sulvanite (Cu3VS4), on the r2SCAN structure; G0W0 from PBE; calculated minimum direct band gap 2.37 eV
tetragonal Ag2HgI4; GW (G0W0 from r2SCAN); calculated minimum direct band gap 2.76 eV; calculated Eg (with SOC) 2.52 eV; calculated direct gap Eg,dir with spin-orbit coupling included 2.52 eV [observed: Ag2HgI4 (I-4): band gap 2.45 eV (nanostructure, diffuse reflectance)]
Cs2Au2PaTe4 (C2/m); HSE06; calculated minimum direct band gap 1.53 eV
La7ReCl12 (R-3); HSE06; calculated minimum direct band gap 0.64 eV; calculated Eg (with SOC) 0.60 eV
NaBa4CuO4(CO3)2 (I-42m); GW (G0W0 from r2SCAN); calculated minimum direct band gap 3.89 eV; quasi-particle pole strength at the valence band top 0.73; renormalisation factor Z at the conduction-band minimum 0.74; calculated Eg (with SOC) 3.13 eV; calculated direct gap Eg,dir with spin-orbit coupling included 3.87 eV
CaAgSb (Pnma); GW (G0W0 from HSE06); calculated minimum direct band gap 1.01 eV; calculated Eg (with SOC) 0.67 eV; calculated direct gap Eg,dir with spin-orbit coupling included 0.94 eV
Ag2BeSnTe4 (I-42m); GW (G0W0 from HSE06); calculated minimum direct band gap 0.56 eV
RbMnS2 (C2/c); r2SCAN+rVV10; calculated minimum direct band gap 0.46 eV
TiIrO4 (Pc); r²SCAN; calculated minimum direct band gap 0.21 eV
Au2SiS3 (Pnnm); HSE06; calculated minimum direct band gap 2.08 eV
BiCuOSe (P4/nmm), on the r2SCAN structure; G0W0 from r2SCAN; calculated minimum direct band gap 1.13 eV
BaLaCuSeS2 (Cmcm); GW (G0W0 from r2SCAN); calculated minimum direct band gap 2.61 eV; calculated Eg (with SOC) 2.46 eV; calculated direct gap Eg,dir with spin-orbit coupling included 2.60 eV
CuGa3As2Te2 (P-4m2); GW (G0W0 from r2SCAN); calculated minimum direct band gap 0.98 eV; calculated Eg (with SOC) 0.86 eV; calculated direct gap Eg,dir with spin-orbit coupling included 0.86 eV
YVO4 (I41/amd), on the r2SCAN structure; G0W0 from r2SCAN, plus r2SCAN's shift by spin-orbit coupling; calculated minimum direct band gap 4.97 eV [observed: band gap 3.5 eV (host of activated phosphor)]
MgVO3 (P-1); HSE06; calculated minimum direct band gap 3.04 eV
CeCl2F (C2/c); HSE06; calculated minimum direct band gap 4.76 eV
ScAlIrO6 (P-31c); r²SCAN; calculated minimum direct band gap 0.69 eV; calculated Eg (with SOC) 0.51 eV
Tl2MnSiS4 (P-1); HSE06; calculated minimum direct band gap 2.90 eV; calculated Eg (with SOC) 2.61 eV
Sr2CuO2Cl (R-3m); GW (G0W0 from r2SCAN); calculated minimum direct band gap 4.81 eV; quasi-particle pole strength at the valence band top 0.68; renormalisation factor Z at the conduction-band minimum 0.79; calculated Eg (with SOC) 4.59 eV; calculated direct gap Eg,dir with spin-orbit coupling included 4.80 eV
AgZnGaSe3 (Cm); GW (G0W0 from r2SCAN); calculated minimum direct band gap 1.46 eV; calculated Eg (with SOC) 1.43 eV; calculated direct gap Eg,dir with spin-orbit coupling included 1.44 eV
Ge3Te2Se (P-3m1); GW (G0W0 from HSE06); calculated minimum direct band gap 0.46 eV
ZnO, on the r2SCAN structure; G0W0 from r2SCAN, plus r2SCAN's shift by spin-orbit coupling; calculated minimum direct band gap 3.12 eV [observed: band gap 3.35 eV (300 K)]